crystal & space group & system & functional & remark & result & experiment \\
\hline
monoclinic MgMnBi$_{2}$S$_{4}$Br$_{2}$ & C2/m & (110) slab, 11.1 Å slab & HSE06 & not the ground state & calculated bandgap energy 2.36 eV & - \\
orthorhombic HfZr$_{5}$In$_{6}$ & Immm & (001) slab, 6.6 Å slab & PBEsol & - & density of states within about 0.2 eV of the Fermi energy 1.222 states/eV per atom & - \\
rhombohedral CBiO$_{3}$ & R$\bar{3}$m & isolated sheet, 2-layer slab & LDA & - & electron affinity (EA) 3.66 eV & - \\
CaGa2SnO6 & R-3 & - & SevenNet-0 (machine-learned potential) & - & elastic stiffness coefficient c$_{44}$ 31.53 GPa; highest phonon frequency at q = 0 for the cell used in the calculation 569.4 cm-1; Poisson's ratio from the Hill-averaged bulk and shear moduli 0.299; polycrystalline P-wave velocity 5.923 km s⁻¹; isotropic aggregate V$_{S}$ 3.171 km s⁻¹; Debye temperature from elastic wave velocities 443.8 K & - \\
monoclinic Mg$_{2}$YCu$_{9}$ & C2/m & neutral Cu antisite on the Mg site, relative to the pure elements, supercell of 36 atoms & HSE06 & doubtful: it includes the strain energy of another functional's geometry & formation energy 0.59 eV & - \\
tetragonal ordered Ta$_{0.5}$Nb$_{0.5}$Zn$_{3}$ & P4/mmm & - & r2SCAN+rVV10 & - & density of states within about 0.4 eV of the Fermi energy 0.322 states/eV per atom & - \\
tetragonal Sc$_{2}$AlSi$_{2}$ & P4/mbm & - & HSE06 & - & density of states within about 0.4 eV of the Fermi energy 0.285 states/eV per atom & - \\
Ca2Ir3Rh & R-3m & - & PBEsol+DMFT & - & largest long-lived d-shell local moment in the paramagnetic state 0.081 μB; largest instantaneous d-electron local moment 1.169 μB; quasiparticle mass enhancement 1/Z 1.037 & - \\
orthorhombic VRuCoPt & Pmmm & neutral Pt vacancy, 32-atom simulation cell & BEEF-vdW & - & density of states within about 0.4 eV of the Fermi energy 0.979 states/eV per atom & - \\
orthorhombic PbSn$_{3}$Te$_{2}$Se$_{2}$ & Cmmm & - & PET-OMAD-S (machine-learned potential) & - & cell volume per atom 29.5 Å^3/atom & - \\
hexagonal ScTi$_{2}$Zn$_{6}$ & P6/mmm & - & PBEsol & - & density of states within about 0.2 eV of the Fermi energy 0.845 states/eV per atom; VRH shear modulus G 64.07 GPa; Hill-averaged Young's modulus 160.1 GPa; elastic stiffness coefficient c$_{11}$ 224.4 GPa; elastic stiffness coefficient c$_{12}$ 56.16 GPa; elastic stiffness coefficient c$_{13}$ 72.67 GPa & - \\
Ca3GeS4 & Pmm2 & - & r2SCAN & - & calculated largest E$_{g}$ near the Fermi energy 1.356 eV; calculated occupied-unoccupied gap 1.356 eV & - \\
tetragonal TiNb$_{2}$Cu & P4mm & neutral interstitial H atom, relative to the pure elements, supercell of 32 atoms & PBEsol & - & formation energy -0.49 eV & - \\
tetragonal MgIrZn & I4mm & (110) slab, 8.9 Å slab & r2SCAN+SOC & - & E$_{vac}$ − E$_{F}$ 4.44 eV & - \\
SrS2 & C2/c & neutral S vacancy, 24-atom cell & HSE06 & - & calculated largest E$_{g}$ near the Fermi energy 2.508 eV; calculated occupied-unoccupied gap 2.508 eV & SrS2 (C2/c): band gap 2.47 eV (nanostructure, diffuse reflectance) \\
monoclinic FeAsO$_{4}$ & - & (001) slab, 11.0 Å slab & vdW-DF & not the ground state & maximum local spin moment 4.007 μB & - \\